Relaxed structures from a DFT study of 2H-WS2 (P63/mmc) with Si on 2.08% of the S sites (7.7×10²⁰ cm⁻³); bulk layered crystal, periodic array of neutral dopants, at the undoped r2SCAN+rVV10 lattice

They can include metastable forms, forms that only their symmetry keeps from distorting, and reference structures, such as a clean host or a free molecule. Many lattices were held, and may come from another functional.

A doped cell (47 S, 1 Si and 24 W atoms), relaxed in r2SCAN+rVV10 on the undoped crystal's lattice:
72
Lattice="0 -10.9829 0 -9.5115 -5.4914 0 0 0 -12.4942" pbc="T T T"
S -6.343 -12.816 -10.913
S -7.924 -10.073 -10.915
S -4.758 -10.071 -10.913
S -1.585 -10.073 -10.913
S -6.343 -7.326 -10.911
S -3.17 -7.324 -10.913
S 0 -7.325 -10.911
S -7.927 -4.582 -10.913
S -4.755 -4.58 -10.913
S -1.589 -4.582 -10.916
S -3.17 -1.835 -10.911
S 0 -1.831 -10.915
W -0.001 -3.665 -9.356
W -7.928 -11.9 -9.342
W -4.756 -11.902 -9.346
W -6.344 -9.157 -9.342
W -3.171 -9.156 -9.348
W 0 -9.156 -9.346
W -7.928 -6.412 -9.342
W -4.757 -6.411 -9.346
W -1.585 -6.408 -9.342
W -6.341 -3.665 -9.348
W -3.169 -3.665 -9.342
W -1.584 -0.921 -9.342
S -6.341 -12.819 -7.782
S -7.939 -10.064 -7.775
S -4.754 -10.072 -7.782
S -1.587 -10.07 -7.782
S -6.341 -7.326 -7.78
S -3.172 -7.327 -7.782
S -0.001 -7.326 -7.78
S -7.926 -4.578 -7.782
S -4.758 -4.58 -7.782
S -1.573 -4.573 -7.776
S -3.171 -1.835 -7.78
S 0 -1.849 -7.775
S -9.507 -14.659 -4.705
S -7.918 -11.923 -4.716
S -4.766 -11.888 -4.705
S -1.602 -11.88 -4.717
Si -9.506 -9.151 -4.701
S -3.166 -9.151 -4.704
S -6.312 -9.141 -4.717
S -7.901 -6.388 -4.717
S -4.736 -6.396 -4.705
S -1.584 -6.431 -4.717
S -6.337 -3.659 -4.704
S -3.191 -3.649 -4.717
W -9.507 -12.829 -3.151
W -3.181 -12.803 -3.151
W -7.881 -10.089 -3.168
W -9.507 -7.274 -3.168
W -6.321 -7.311 -3.151
W -1.62 -4.597 -3.169
W -6.342 -12.819 -3.137
W -4.748 -10.057 -3.138
W -1.59 -10.067 -3.137
W -3.16 -7.327 -3.137
W -7.913 -4.576 -3.137
W -4.754 -4.566 -3.138
S -9.507 -14.65 -1.576
S -7.932 -11.914 -1.578
S -4.758 -11.892 -1.576
S -1.6 -11.897 -1.579
S -9.507 -9.151 -1.639
S -3.166 -9.151 -1.57
S -6.327 -9.133 -1.578
S -7.902 -6.406 -1.579
S -4.745 -6.401 -1.576
S -1.57 -6.421 -1.579
S -6.336 -3.659 -1.569
S -3.175 -3.642 -1.579
